{"compound": "bare Si(100), with buckled dimers (p(2×2))", "system": "B atom (bonded to 3 H, and to 2 Si of the surface) of intact adsorbed BH3, coverage 0.85 per nm²", "method": "HSE06 ΔSCF on r2SCAN+rVV10 geometries", "remark": "its lab check passed, but had no case like this; partly dissociated, with a bond stretched by over 18%", "B 1s binding energy (referenced to the vacuum level of the adsorbate-free surface, calibrated to one measured line) [eV]": 193.37}
{"compound": "amorphous InGaZnO4", "system": "O atom (bonded to 2 In and 1 Zn; to 3 In without the defect; 3.43 Å from the defect) at an O vacancy holding two H (charge 0; as two H on metals; the missing O was bonded to 1 In, 1 Ga and 1 Zn; nearest metals Ga at 1.8 Å, Zn at 2.2 Å, In at 2.3 Å, Zn at 2.8 Å and Ga at 3.6 Å)", "method": "HSE06 on r2SCAN geometries", "remark": "such values missed their lab check; a learned potential made the glass; includes a lasting rearrangement of the glass", "¹⁷O QCC (C_Q) [MHz]": 5.82}
{"compound": "HCl/m-HfO2(-111) at a coverage of 6.9 HCl per nm², starting from the clean surface", "system": "removal of one surface atom as HfCl4(g), in-plane supercell area: 1.31 nm2", "method": "r2SCAN+rVV10", "remark": "not checked against measurements; a rebuilt layer, which a real surface needn't reach; an upper bound", "removal energy at the easiest site found, with any ligands taken from the surface [eV]": 4.86}
{"compound": "CH3I(ads) on Al3Ta(110) with Al termination", "method": "detailed balance with unit sticking on optB88-vdW//rev-vdW-DF2", "remark": "the same calculation in rev-vdW-DF2 missed its lab check on binding energies", "common logarithm of the desorption rate coefficient k_des in s⁻¹ at 200 °C": 10.1, "common logarithm of the desorption rate coefficient k_des in s⁻¹ at 300 °C": 10.8, "common logarithm of the desorption rate coefficient k_des in s⁻¹ at 400 °C": 11.3}
{"compound": "initial complex of RuCl2(CO)3 with BH3 on the gas-phase ligand-exchange pathway to RuHCl(CO)3 + BH2Cl", "system": "singlet spin state", "method": "r2SCAN-D4//ωB97X-D3(BJ)", "remark": "not checked against measurements", "enthalpy at 298 K with respect to the infinitely separated reactants [kJ/mol]": -50.2}
{"compound": "gas-phase reaction MoCl5 + Si(NH2)4 → Mo(NH2)Cl4 + SiCl(NH2)3", "system": "second reactant: a molecular model of an amino group; surface modeled: silicon nitride", "method": "r2SCAN-D4//ωB97X-D3(BJ)", "remark": "not checked against measurements; a lower saddle may exist", "ΔH‡ (298 K, doublet path, vs. separated reactants) [kJ/mol]": 1.0}
{"compound": "rock-salt ZnO co-doped with 25 at.% Li and 25 at.% Sc (cation basis)", "system": "fully relaxed Zn24Li12Sc12O48 supercell, one special quasi-random structure", "method": "r2SCAN+rVV10", "remark": "not checked against measurements", "lattice parameter a [Å]": 4.276}
{"compound": "interstitial carbon impurity just beneath the (111) face of palladium", "system": "C coverage of 1.7 atoms/nm², most favorable site at most 2.15 Å beneath the surface", "method": "rev-vdW-DF2", "remark": "this method missed its lab check on pure metals", "C incorporation energy referenced to gaseous CH4 minus 2 H2 (negative means exothermic) [eV]": 1.18, "E_rel with respect to C_ads [eV]": -0.67}
{"compound": "(CH3)3CN-precovered Mo(110) (1.7 (CH3)3CN per nm²) with adsorbed HCO", "system": "periodic surface cell of 1.75 square nanometres", "method": "RPBE//rev-vdW-DF2", "remark": "the same calculation in rev-vdW-DF2 missed its lab check on clean surfaces", "formation energy E_f with respect to gaseous CH4, H2O and H2 [eV]": 0.90}
{"compound": "anatase TiO2 co-doped with 2 Al on Ti and 2 Cl on O sites per 8 formula units", "system": "most stable of the configurations tested, unstressed P-1 structure", "method": "r2SCAN+rVV10", "remark": "not checked against measurements", "smallest lattice constant [Å]": 3.705, "median of the lattice constants a, b and c [Å]": 3.707, "longest cell parameter [Å]": 11.334, "volume per formula unit [Å^3]": 38.64, "largest displacement magnitude u_max from ideal positions [Å]": 0.95}
{"compound": "one In adatom on free-standing monolayer 1H-MoS2 with a 21.8° pentagon-heptagon tilt boundary containing Mo-Mo bonds", "system": "initial adsorption site, periodic layer of 120 atoms per supercell", "method": "HSE06+rVV10 on r2SCAN+rVV10 geometries", "remark": "the cell has a second, opposite boundary", "HOMO level, with the atom-side vacuum level as zero [eV]": -5.69, "E_LUMO vs. vacuum level on the side with the atom [eV]": -5.25}
{"compound": "gaseous MoSCl2⁺", "system": "doublet, cation of: dichlorosulfidomolybdenum", "method": "ωB97X-D3(BJ)", "ω_harm (mode 1 of 6, numbered by increasing wavenumber) [cm-1]": 84, "ω_harm (mode 2 of 6, numbered by increasing wavenumber) [cm-1]": 141, "ω_harm (mode 3 of 6, numbered by increasing wavenumber) [cm-1]": 173, "ω_harm (mode 4 of 6, numbered by increasing wavenumber) [cm-1]": 469, "ω_harm (mode 5 of 6, numbered by increasing wavenumber) [cm-1]": 520, "ω_harm (mode 6 of 6, numbered by increasing wavenumber) [cm-1]": 665}
{"compound": "amorphous In-Zn oxide (In:Zn = 5:1)", "system": "O atom (bonded to 4 In at 2.18 to 2.26 Å), defect-free, quenched sample 1", "method": "DFT (r2SCAN)", "remark": "such values missed their lab check; a learned potential made the glass", "¹⁷O QCC (C_Q) [MHz]": 1.54, "electric field gradient asymmetry parameter": 0.45}
{"compound": "coincidence interface of tetragonal MoSi2(110) with TiN(001)", "system": "surface cell ratio 6:12, misorientation 1.7°, ε1 = 2.7% and ε2 = -3.8% in TiN", "method": "r2SCAN+rVV10", "remark": "not checked against measurements; an idealized interface; the partner is strained, as a thick film wouldn't be", "W_sep, cleavage plane in MoSi2 behind its interfacial layer [J/m2]": 3.78}
{"compound": "clean TiC(100) surface", "system": "surface Ti atom (bonded to 5 C; 0.1 Å below the surface's top heavy atom; one of 13 alike)", "method": "PBEsol ΔSCF on r2SCAN+rVV10 geometries", "remark": "its lab check passed, but had no case like this", "Ti 2p3/2 binding energy shift relative to the substrate peak [eV]": -0.18}
{"compound": "TiSi", "space_group": "Pnma, orthorhombic", "system": "freestanding (010) thin film (t = 0.18 nm), conduction along [001] at 300 K, thickness of 1 atomic plane", "method": "DFT (r2SCAN)", "remark": "not checked against measurements; partly reconstructed from the ideal cut; magnetic here, unlike the bulk, perhaps spuriously; functionals differ widely on its moments; gapped, so only thermal carriers conduct and the value is very unsure", "G_ball/W [G₀/nm]": 0.0924, "Sharvin conductance per unit area [×10¹⁵ S/m²]": 0.0394, "ballistic G/A as a fraction of the bulk value": 0.170, "conductivity normalised by its bulk value at the same constant τ": 0.0978}
{"compound": "CH3C(CH2)(CH3)N adsorbed on Si-terminated tetragonal MoSi2(112)", "method": "rev-vdW-DF2", "remark": "this method missed its lab check; the surface itself rearranges", "formation energy E_f with respect to gaseous CH4, NH3 and H2 [eV]": 1.82}
{"compound": "IrSi", "space_group": "Pnma", "system": "(001) surface, outer planes as cut: Ir/Si/Si/Ir at depths of 0.0/0.9/1.7/2.6 Å, axes: 5.6 × 3.3 × 6.3 Å", "experiment": "IrSi (Pnma): work function = 5.08 eV (photoemission in UHV)", "method": "optB88-vdW//rev-vdW-DF2", "remark": "not checked against measurements", "vacuum work function [eV]": 5.1}
{"compound": "Li/Y co-substituted wurtzite ZnO with cation-site fractions of 16.7% Li and 16.7% Y", "system": "fully relaxed, single Zn32Li8Y8O48 SQS, single domain", "method": "hybrid DFT (HSE06)", "remark": "the same calculation in r2SCAN+rVV10 missed its lab check", "piezoelectric coefficient d33 [pm/V]": 19.2, "piezoelectric coefficient d31 [pm/V]": -7.9, "piezoelectric coefficient d15 [pm/V]": -8.6, "effective piezoelectric coefficient d33,f of a clamped film along c [pm/V]": 10.57}
{"compound": "reaction Ru(EtCp)* → Ru* + (EtCp)* on Ru/Si-terminated CsCl-type RuSi(110)", "method": "r2SCAN+rVV10//rev-vdW-DF2", "remark": "this method puts whole depositions too far uphill", "reaction energy for separately adsorbed reactants and products [eV]": 1.60}
{"compound": "the reaction CH3C(CH2)CH3* → CH3C(CH)CH3* + H* on Rh(111)", "method": "harmonic transition-state theory on optB88-vdW//rev-vdW-DF2", "remark": "the same calculation in rev-vdW-DF2 missed its lab check on barriers", "log10(kf/s⁻¹) at 200 °C": 9.0, "log10(kf/s⁻¹) at 300 °C": 9.7, "log10(kf/s⁻¹) at 400 °C": 10.2, "common logarithm of the rate constant of the back reaction in s⁻¹ per site, at 300 °C and unit coverages": 8.3, "log10 of the probability of reaction per surface impingement from the gas at 300 °C": 0.0}
{"compound": "substitutional C on the Se site in a freestanding puckered GeSe monolayer", "method": "dielectric-dependent range-separated hybrid r2SCAN", "remark": "an unsure charge correction; a charge is only barely stable; such values missed their lab check", "(+2/+1) double donor level above the valence band [eV]": -0.21, "(+2/+1) double donor level below the conduction band [eV]": 2.86, "(+2/+1) charge transition level relative to the vacuum level [eV]": -5.72}
{"compound": "non-crystalline Ru35Al65", "system": "static configuration from a melt quench", "method": "PBEsol + Kubo-Greenwood", "remark": "the same calculation in r2SCAN missed its lab check on glasses; the true value may be far higher, owing to localization; one sample is partly crystalline; a learned potential made the glass", "residual electrical resistivity [micro-ohm cm]": 324}
{"compound": "IrAl", "space_group": "Pm-3m, cubic", "system": "freestanding (100) thin film (t = 1.05 nm), 7-atomic-layer slab, Al termination on both surfaces, 300 K, current ∥ [010]", "method": "PBEsol + non-self-consistent spin-orbit coupling on rescaled r2SCAN geometries", "remark": "not checked against measurements; run without spin, though it may be magnetic", "ballistic conductance per unit width at E − EF = -0.2 eV [G₀/nm]": 6.17, "ballistic conductance per unit width at E − EF = -0.1 eV [G₀/nm]": 7.43, "ballistic conductance per unit width at E − EF = +0.1 eV [G₀/nm]": 8.86, "ballistic conductance per unit width at E − EF = +0.2 eV [G₀/nm]": 9.11}
{"compound": "an isolated pair of neutral Tc and Os atoms", "system": "lowest electronic state found, head-on collision, by centre-of-mass energy", "method": "scalar-relativistic ωB97M-V", "remark": "not checked against measurements; lacks spin-orbit coupling, which matters here", "internuclear separation at closest approach for E = 1 eV [Å]": 1.709, "internuclear separation at closest approach for E = 3 eV [Å]": 1.652, "internuclear separation at closest approach for E = 10 eV [Å]": 1.532, "internuclear separation at closest approach for E = 30 eV [Å]": 1.373, "internuclear separation at closest approach for E = 100 eV [Å]": 1.160}
{"compound": "parallel-stacked bilayer MoSi2N4 (AbBcBbA BcCaCcB)", "system": "stacking notation starts at the bottom, capitals mark anions", "method": "optB86b-vdW", "remark": "not checked against measurements", "vacuum-aligned VBM (upper-side vacuum) [eV]": -5.392, "CBM energy referenced to the top-surface vacuum level [eV]": -3.790}
{"compound": "an isolated pair of neutral Ca and Rb atoms", "system": "lowest electronic state found", "method": "scalar-relativistic r2SCAN", "HOMO energy at 1.2 Å [eV]": -3.22, "HOMO energy at 1.3 Å [eV]": -2.41, "HOMO energy at 1.4 Å [eV]": -1.97, "HOMO energy at 1.5 Å [eV]": -1.76, "HOMO energy at 1.6 Å [eV]": -2.17, "HOMO energy at 1.8 Å [eV]": -1.99}
{"compound": "TiSi2", "space_group": "Fddd, orthorhombic", "system": "F in an interstitial position, energetically most favorable site, gaseous F2 as the F reservoir", "method": "PBEsol on rescaled r2SCAN geometries", "remark": "not checked against measurements", "heat of solution without zero-point correction [eV]": 0.10, "solution energy with zero-point vibrational energy (ZPVE) evaluated at the r2SCAN level [eV]": 0.12}
{"compound": "one Cr atom on free-standing pristine monolayer 1T-HfSe2", "method": "r2SCAN+rVV10", "remark": "this method missed its lab check", "binding energy at the global-minimum site with respect to the free atom, positive if bound [eV]": 2.18, "adsorption energy at the most stable site relative to bulk Cr, negative if more stable than the bulk [eV]": 1.57}
{"compound": "polar orthorhombic (Pca21) HfO2 with Gd on 12.5% of the cation sites and compensating vacancies on 3.12% of the O sites", "system": "stress-free, one quasi-random Hf28Gd4O62 cell, lowest unconstrained path found for polarization reversal in 32 formula units", "method": "HSE06 on r2SCAN+rVV10 geometries", "remark": "the saddle is unconfirmed; 4f levels left out", "theoretical bandgap energy (at the transition state) [eV]": 5.6}
{"compound": "amorphous Al2O3 with 7.2 OH per nm²", "system": "reaction O-H* + HfI4 → O-HfI3* + HI, 1.11 nm² cell", "method": "r2SCAN+rVV10", "remark": "this method missed its lab check on barriers; a higher saddle may lie on the way; a lower path may exist; one patch of a glass that a learned potential made; other bonds change too; the slab has a lower form", "transition-state level, with the zero of energy at the separated reactants [eV]": -1.50}
{"compound": "Mo(110)/PdAl(001) (bcc/B20) heterostructure", "system": "stack order bottom → top, 20:6 coincidence-lattice match, strained by at most 0.9%, twist angle 5° between consecutive crystals' close-packed rows", "method": "DFT (r2SCAN)", "remark": "an idealized interface", "interface interlayer spacing, Mo below, PdAl above [Å]": 2.56, "closest Mo–Al contact across the lower Mo/upper PdAl interface [Å]": 2.54, "closest Mo–Pd contact across the lower Mo/upper PdAl interface [Å]": 2.57}